First-principles data

compound, symmetry, case, theory, volume per atom [A^3/atom], expt.
Cu2HfBr6, R-3, -, OFR2, 26.1, -
InAl2P2As, I-4m2, -, r2SCAN, 22.9, -
NaLiAgSb, F-43m, -, PBEsol+D3(BJ), 18.2, -
Ca6PtAg, "Amm2, No. 38", -, LDA, 29.0, -
GeSi2, Imm2, -, GFN1-xTB (tight binding), 22.7, -
CsK2BiF6, "R3, No. 146", -, PET-MAD-S 1.6 (machine-learned potential), 21.8, -
Ag3Te2, "P4mm, No. 99", -, r2SCAN, 25.1, -
InSn, C2/m, -, PBEsol, 26.1, -
TeO3, "R-3c, No. 167", +1.6% uniaxial strain parallel to [0001], PBEsol, 11.8, unstrained TeO3 (R-3c): volume 11.35 Å³/atom (diffraction)
InGa5N6, "P3m1, No. 156", -, PBEsol, 12.0, -
LaBiO2Br2, P4mm, -, SCAN, 21.5, -
Ta3Rh5, "Cmmm, No. 65", -, r2SCAN+rVV10, 15.1, -
Be3ZnCd2S4Se2, "P1, No. 1", -, HSE06, 19.2, -
NaCd2GaO4, "I-42m, No. 121", -, HSE06, 14.7, -
MgRh2Al, "Fm-3m, No. 225", -, LDA, 13.4, -
ordered InTe0.5Se0.5, "Ima2, No. 46", -, PET-OMAD-S (machine-learned potential), 28.6, -
LaPdIn2Si, "Imm2, No. 44", -, PBEsol, 21.5, -
Rb2NaCdF6, Fm-3m, -, r2SCAN, 16.5, -
InSnBr3, "C2/m, No. 12", -, r2SCAN+SOC, 36.2, -
IrAu2, "I4/mmm, No. 139", -, PET-OMat-S (machine-learned potential), 16.7, -
Ba2MgRh, "R3m, No. 160", -, SG4, 38.0, -
hexagonal La2O3, "P-3m1, No. 164", +3% uniaxial strain parallel to [11-20], MS1, 16.5, unstrained La2O3 (Ia-3): volume 18.62 Å³/atom (diffraction)
SnGe, Pmna, -1% uniaxial strain along [010], HSE06, 28.5, -
Ag3Al5, "Fmm2, No. 42", -, r2SCAN, 16.4, -